{"compound": "GaS", "system": "neutral S-on-Ga antisite in a sheet, 36-atom cell", "method": "r2SCAN+rVV10", "remark": "doubtful", "CBM depth below vacuum [eV]": 5.93}
{"compound": "Sr2PdO3 (strontium palladium oxide)", "system": "(001) slab, about 13 Å thick, with Ba for the outermost Sr", "method": "rev-vdW-DF2", "remark": "doubtful: the gap is so narrow that the bands may be crossed or inverted", "computed direct gap E_g,dir [eV]": 0.558}
{"compound": "β-BiI", "measured": "band gap = 0.14 eV (ARPES on cleaved)", "method": "HSE03", "computed largest E_g near the Fermi energy [eV]": 0.873, "computed electronic gap between occupied and empty levels [eV]": 0.873}
{"compound": "Au3Cd2", "space_group": "C2/m", "system": "(001) surface, 9.5 Å film", "method": "PET-OMat-S (machine-learned potential)", "specific surface energy [J/m2]": 0.65}